crystal	space group	system	method	result	lab value
cubic Bi3 La3 Li6 O24 Te4	I4132, cubic	-	DFT-r2SCAN	bulk modulus 115 GPa	-
Y2Mo3O12	C2/c	temperature: 300, mass of: Mo, mass: 183.8	Boltzmann equation in r2SCAN, with Mo's mass set to 183.8	orientation-averaged phonon thermal conductivity at 300 K from the Boltzmann transport equation using r²SCAN and a modified mass for one element 1.15 W/mK; maximum directional κL at 300 K from the r2SCAN phonon Boltzmann transport equation with one element's mass modified 1.22 W/mK; minimum over directions of the lattice thermal conductivity κl at 300 K from r2SCAN Boltzmann transport with mass substitution on one element 1.05 W/mK; lattice thermal conductivity anisotropy κ_max/κ_min at 300 K with one element's mass changed (BTE, r2SCAN) 1.17; isotopically pure average lattice thermal conductivity at 300 K (r2SCAN, BTE, one element's mass changed) 1.16 W/mK; mean phonon Γ/ω at 300 K (r2SCAN BTE, atomic mass of one species altered) 4.69 %	-
tetragonal ordered Ga0.25Al0.75As	I-42m, tetragonal	temperature: 300	DFT-r2SCAN	lattice contribution to the c-axis thermal conductivity at 300 K from Boltzmann transport theory at the r2SCAN level 46.05 W/mK	-
monoclinic Ge2 Lu4 O12 Sn1	C2/m, monoclinic	temperature: 300	DFT-r2SCAN	r2SCAN-BTE phonon thermal conductivity at 300 K, maximised over all directions 13.78 W/mK; κL (avg., isotopically pure, 300 K, r2SCAN-BTE) 12.73 W/mK; four-phonon contribution to the total scattering rate of heat-carrying phonons at 300 K (BTE, r2SCAN) 2.7 %; phonon MFP at 50% of cumulative κL at 300 K from the Boltzmann transport equation with r2SCAN 99.3 nm; aa component of the lattice thermal conductivity tensor at 300 K (BTE with r2SCAN force constants) 12.56 W/mK; component of the lattice thermal conductivity tensor along b at 300 K (DFT-r2SCAN, BTE) 13.78 W/mK	-
triclinic Ir1 Os11 Si12	P1, triclinic	-	DFT-r2SCAN	modulus of rigidity 66 GPa; Young's modulus E 178 GPa	-
tetragonal Mg1 Ni1 O2	P4/mmm, tetragonal	-	r2SCAN+U	bulk modulus 189 GPa	-
orthorhombic OsO2 (osmium dioxide)	Pbcn, orthorhombic	-	DFT-r2SCAN	volume 10.3 Å3/atom	OsO2 (P42/mnm): volume = 10.75 Å³/atom (diffraction)
trigonal ordered Ba0.5Sr0.5CuAs	P-3m1, trigonal	-	r2SCAN, with independent particles	imaginary part of the film's refractive index at 365 nm 1.72; n (film, λ = 365 nm) 2.50	-